Simulation summary

| Compound | Symmetry | Functional | Remark | Result | experimental value |
|---|---|---|---|---|---|
| half-Heusler zirconium nickel tin | - | r2SCAN | - | theoretical lowest direct bandgap 1.16 eV | smallest direct gap = 1.0 eV (half-Heusler, single crystal, optical reflectivity with Kramers-Kronig analysis) |
| YAl3O6 | C2/c | r2SCAN | - | shear modulus of elasticity 90 GPa; modulus of elasticity in tension 230 GPa | - |
| Mg5VO6 | P2/m | r2SCAN+U | - | largest atom-resolved magnetic moment 2.20 μ_B; saturation magnetic polarisation Js 0.00 T; energy change from FM to the most stable non-FM ordering -143 meV per magnetic atom | - |
| ordered Sr0.5Ca0.5O | P4/mmm | diffusion Monte Carlo on cohesion (with LDA's fixed nodes) | - | atomisation energy per atom calculated with diffusion QMC 5.30 eV/atom | - |
| ScFe6Sn6 | P6/mmm | r2SCAN | - | formation enthalpy -0.06 eV/atom | - |
| sodium cyanate | R3m | DD-RSH-CAM | - | theoretical smallest vertical gap relative to the band gap Eg, both from DD-RSH-CAM 0.19 eV | - |
| DyCu4Al8 | I4/mmm | r2SCAN | - | exothermicity of the F2 uptake reaction 10.80 eV per molecule; first-step F2 uptake by mass 9.0 % | - |
| 4H-BaMnO3 | P63/mmc | HSE06 | - | formation enthalpy -2.28 eV/atom | - |
| LiCrVO4 | Imma | r2SCAN+U | the magnetic order is undecided | total magnetic moment per atom 0.00 μB/atom | - |
| Ti3V2Mn3 | Immm | r2SCAN | - | mass density 6.25 g/cm3; energy above the lowest-energy combination of other phases 45 meV per atom; atomisation energy per atom 4.24 eV/atom; density of states at the Fermi level 0.77 per eV per atom | - |
| zircon-type lutetium orthovanadate | - | r2SCAN | - | total magnetic moment per atom 0.00 μB/atom | - |
| cubic strontium titanate | - | HSE06 | - | theoretical lowest direct bandgap 3.71 eV | smallest direct gap = 3.85 eV (spectroscopic ellipsometry at room temperature) |